DFT results

Compound; Symmetry; Method; Remark; Result; measured
NaScSnO4; Pmc21; HSE06 hybrid DFT; -; "lattice thermal conductivity along a at 300 K by the Boltzmann equation in HSE06 11.96 W/(m K); lattice thermal conductivity along b at 300 K by the Boltzmann equation in HSE06 3.97 W/(m K); lattice thermal conductivity along c at 300 K by the Boltzmann equation in HSE06 3.59 W/(m K); free path beyond which half of the heat is carried at 300 K by the Boltzmann equation in HSE06 21.2 nm; mean lattice thermal conductivity with one isotope of each element at 300 K by the Boltzmann equation in HSE06 6.56 W/(m K); share of the heat-carrying phonons' scattering that is by four-phonon collisions at 300 K by the Boltzmann equation in HSE06 11.5 %"; -
MgHgZn2S4; I-42m; HSE06 hybrid DFT; -; "lattice thermal conductivity along a at 300 K by the Boltzmann equation in HSE06 5.13 W/(m K); lattice thermal conductivity along b at 300 K by the Boltzmann equation in HSE06 5.13 W/(m K); lattice thermal conductivity along c at 300 K by the Boltzmann equation in HSE06 4.38 W/(m K); free path beyond which half of the heat is carried at 300 K by the Boltzmann equation in HSE06 164.1 nm; mean lattice thermal conductivity with one isotope of each element at 300 K by the Boltzmann equation in HSE06 4.98 W/(m K); share of the heat-carrying phonons' scattering that is by four-phonon collisions at 300 K by the Boltzmann equation in HSE06 21.0 %"; -
CuGa2AsTe2; I-4m2; HSE06 hybrid DFT; -; "lattice thermal conductivity along a at 300 K by the Boltzmann equation in HSE06 13.84 W/(m K); lattice thermal conductivity along b at 300 K by the Boltzmann equation in HSE06 13.84 W/(m K); lattice thermal conductivity along c at 300 K by the Boltzmann equation in HSE06 7.62 W/(m K); free path beyond which half of the heat is carried at 300 K by the Boltzmann equation in HSE06 107.8 nm; mean lattice thermal conductivity with one isotope of each element at 300 K by the Boltzmann equation in HSE06 12.09 W/(m K); share of the heat-carrying phonons' scattering that is by four-phonon collisions at 300 K by the Boltzmann equation in HSE06 14.3 %"; -
TlYSe4; P4/nbm; HSE06 hybrid DFT; -; "lattice thermal conductivity along a at 300 K by the Boltzmann equation in HSE06 1.41 W/(m K); lattice thermal conductivity along b at 300 K by the Boltzmann equation in HSE06 1.41 W/(m K); lattice thermal conductivity along c at 300 K by the Boltzmann equation in HSE06 0.46 W/(m K); free path beyond which half of the heat is carried at 300 K by the Boltzmann equation in HSE06 5.8 nm; mean lattice thermal conductivity with one isotope of each element at 300 K by the Boltzmann equation in HSE06 1.10 W/(m K); share of the heat-carrying phonons' scattering that is by four-phonon collisions at 300 K by the Boltzmann equation in HSE06 17.3 %"; -
perovskite GdScO3; -; HSE06 hybrid DFT; without scattering by spins; "lattice thermal conductivity along a at 300 K by the Boltzmann equation in HSE06 3.74 W/(m K); lattice thermal conductivity along b at 300 K by the Boltzmann equation in HSE06 3.60 W/(m K); lattice thermal conductivity along c at 300 K by the Boltzmann equation in HSE06 4.17 W/(m K); mean lattice thermal conductivity with one isotope of each element at 300 K by the Boltzmann equation in HSE06 3.86 W/(m K); lattice thermal conductivity in its best direction at 300 K by the Boltzmann equation in HSE06 4.17 W/(m K)"; thermal conductivity = 3.5 W/(m K) (350 K, 3-omega)
CaVO2; R-3m; HSE06 hybrid DFT; without scattering by spins; "lattice thermal conductivity along a at 300 K by the Boltzmann equation in HSE06 29.78 W/(m K); lattice thermal conductivity along b at 300 K by the Boltzmann equation in HSE06 29.78 W/(m K); lattice thermal conductivity along c at 300 K by the Boltzmann equation in HSE06 23.81 W/(m K); mean lattice thermal conductivity with one isotope of each element at 300 K by the Boltzmann equation in HSE06 28.43 W/(m K); lattice thermal conductivity in its best direction at 300 K by the Boltzmann equation in HSE06 29.78 W/(m K)"; -
Ca2InSbN4; Pmn21; HSE06 hybrid DFT; -; "lattice thermal conductivity along a at 300 K by the Boltzmann equation in HSE06 23.37 W/(m K); lattice thermal conductivity along b at 300 K by the Boltzmann equation in HSE06 12.64 W/(m K); lattice thermal conductivity along c at 300 K by the Boltzmann equation in HSE06 19.61 W/(m K); free path beyond which half of the heat is carried at 300 K by the Boltzmann equation in HSE06 93.2 nm; mean lattice thermal conductivity with one isotope of each element at 300 K by the Boltzmann equation in HSE06 18.77 W/(m K); share of the heat-carrying phonons' scattering that is by four-phonon collisions at 300 K by the Boltzmann equation in HSE06 4.2 %"; -
ZnCN2; I-42d; HSE06 hybrid DFT; -; "lattice thermal conductivity along a at 300 K by the Boltzmann equation in HSE06 7.63 W/(m K); lattice thermal conductivity along b at 300 K by the Boltzmann equation in HSE06 7.63 W/(m K); lattice thermal conductivity along c at 300 K by the Boltzmann equation in HSE06 8.44 W/(m K); free path beyond which half of the heat is carried at 300 K by the Boltzmann equation in HSE06 66.0 nm; mean lattice thermal conductivity with one isotope of each element at 300 K by the Boltzmann equation in HSE06 8.04 W/(m K); share of the heat-carrying phonons' scattering that is by four-phonon collisions at 300 K by the Boltzmann equation in HSE06 26.8 %"; -
alpha-BiB3O6; C2; HSE06 hybrid DFT; -; "lattice thermal conductivity along a at 300 K by the Boltzmann equation in HSE06 6.27 W/(m K); lattice thermal conductivity along b at 300 K by the Boltzmann equation in HSE06 3.10 W/(m K); lattice thermal conductivity along c at 300 K by the Boltzmann equation in HSE06 2.64 W/(m K); free path beyond which half of the heat is carried at 300 K by the Boltzmann equation in HSE06 9.4 nm; mean lattice thermal conductivity with one isotope of each element at 300 K by the Boltzmann equation in HSE06 3.76 W/(m K); share of the heat-carrying phonons' scattering that is by four-phonon collisions at 300 K by the Boltzmann equation in HSE06 29.7 %"; -
Cd3BeSe4; I-42m; HSE06 hybrid DFT; -; "lattice thermal conductivity along a at 300 K by the Boltzmann equation in HSE06 5.83 W/(m K); lattice thermal conductivity along b at 300 K by the Boltzmann equation in HSE06 5.83 W/(m K); lattice thermal conductivity along c at 300 K by the Boltzmann equation in HSE06 5.32 W/(m K); free path beyond which half of the heat is carried at 300 K by the Boltzmann equation in HSE06 116.5 nm; mean lattice thermal conductivity with one isotope of each element at 300 K by the Boltzmann equation in HSE06 5.81 W/(m K); share of the heat-carrying phonons' scattering that is by four-phonon collisions at 300 K by the Boltzmann equation in HSE06 17.0 %"; -
theta-Al2O3; -; HSE06 hybrid DFT; -; "lattice thermal conductivity along a at 300 K by the Boltzmann equation in HSE06 27.51 W/(m K); lattice thermal conductivity along b at 300 K by the Boltzmann equation in HSE06 48.76 W/(m K); lattice thermal conductivity along c at 300 K by the Boltzmann equation in HSE06 33.75 W/(m K); free path beyond which half of the heat is carried at 300 K by the Boltzmann equation in HSE06 51.4 nm; mean lattice thermal conductivity with one isotope of each element at 300 K by the Boltzmann equation in HSE06 36.97 W/(m K); share of the heat-carrying phonons' scattering that is by four-phonon collisions at 300 K by the Boltzmann equation in HSE06 3.4 %"; "Al2O3 (corundum, R-3c): thermal conductivity = 0.3 W/(cm K) (in the basal plane, 298 K); Al2O3 (sapphire, R-3c): thermal conductivity = 40 W/(m K) (single crystal, along c, 298 K)"
Mg3TeO6; R-3; HSE06 hybrid DFT; -; "lattice thermal conductivity along a at 300 K by the Boltzmann equation in HSE06 7.53 W/(m K); lattice thermal conductivity along b at 300 K by the Boltzmann equation in HSE06 7.53 W/(m K); lattice thermal conductivity along c at 300 K by the Boltzmann equation in HSE06 7.56 W/(m K); free path beyond which half of the heat is carried at 300 K by the Boltzmann equation in HSE06 37.3 nm; mean lattice thermal conductivity with one isotope of each element at 300 K by the Boltzmann equation in HSE06 7.62 W/(m K); share of the heat-carrying phonons' scattering that is by four-phonon collisions at 300 K by the Boltzmann equation in HSE06 5.9 %"; -